{"formula": "CaCN₂ (calcium cyanamide)", "sg": "R3̄m, No. 166", "case": "(112̄0)-oriented surface, film thickness 9.3 Å", "xc": "HSE06@PBE", "theoretical direct gap Eg,dir [eV]": 4.139}
{"formula": "NaBiS₂ (sodium bismuth sulfide)", "sg": "R3̄m, No. 166", "case": "(112̄0)-oriented surface, film thickness 4.1 Å", "xc": "HSE06@PBE", "theoretical direct gap Eg,dir [eV]": 3.307, "experimental value": "NaBiS2 (alloy, Fm-3m): band gap = 1.4 eV (nanostructure, optical absorption)"}
{"formula": "β-silicon nitride(0001) surface", "case": "film thickness 4.4 Å", "xc": "hybrid DFT (HSE06)", "theoretical direct gap Eg,dir [eV]": 2.610, "experimental value": "bulk Si3N4 (c (cubic), Fd-3m): band gap = 4.8 eV"}
{"formula": "InBr (indium(I) bromide)", "sg": "Cmcm, No. 63", "xc": "DFT (LDA)", "theoretical direct gap Eg,dir [eV]": 1.158, "experimental value": "smallest direct gap = 2.33 eV (2 K, polarised reflection)"}